Computed values

MoCuNi2 in I-4m2 was studied in r2SCAN+rVV10, where its volume equals 11.8 Å³ per atom. Within r2SCAN+SOC, orthorhombic AlMg2Zn3Y3La3 in Imm2 is found to have a volume of 26.4 Å³ per atom. Within PBEsol, orthorhombic ordered Cs0.5K0.5S in Imm2 is found to have a volume of 37.2 Å³ per atom. TaTiRu3Co3 in P4mm was studied in SevenNet-0 (machine-learned potential), where its volume equals 13.3 Å³ per atom. Within r2SCAN+D4, tetragonal SiC in P4_2/mnm is found to have a volume of 10.7 Å³ per atom. When SiC (27-layer polytype, R3m) is measured, the volume is 10.34 Å³/atom (diffraction). hexagonal Ti2CSi in P6_3/mmc was studied in PET-OMAD-S (machine-learned potential), where its volume equals 12.6 Å³ per atom. tetragonal ordered Ga0.5Al0.5P0.5Sb0.5 in P-4m2 (under 4.5 GPa) was studied in r2SCAN, where its volume equals 23.1 Å³ per atom. tetragonal GaZnZr2 in P4/mmm was studied in MACE-MPA-0 (machine-learned potential), where its volume equals 18.8 Å³ per atom. Within r2SCAN+rVV10, rhombohedral MoTiC2 in R3m is found to have a volume of 10.2 Å³ per atom. orthorhombic ordered Sn0.4Si0.2Ge0.4 in Imm2 was studied in HSE06, where its volume equals 26.8 Å³ per atom. Within HSE06, tetragonal BiGd2O2 in I4/mmm (-1% biaxial strain parallel to (001)) is found to have a volume of 20.6 Å³ per atom. monoclinic BiCuAg in C2/m was studied in r2SCAN, where its volume equals 21.8 Å³ per atom. monoclinic PtPdLu2P2 in Cm was studied in HSE12s, where its volume equals 18.1 Å³ per atom. Within SG4, cubic AlLa2Mg in Fm-3m is found to have a volume of 27.8 Å³ per atom. orthorhombic ordered Cd0.75Zn0.25Se in Amm2 was studied in PET-OMat-S (machine-learned potential), where its volume equals 28.3 Å³ per atom. tetragonal SnMoW in I4/mmm (-0.5% biaxial strain parallel to (001)) was studied in CHGNet 0.3.0 (machine-learned potential) (remark: doubtful: it relaxed to a cell whose proportions differ from the given one's by over 8%), where its volume equals 19.7 Å³ per atom.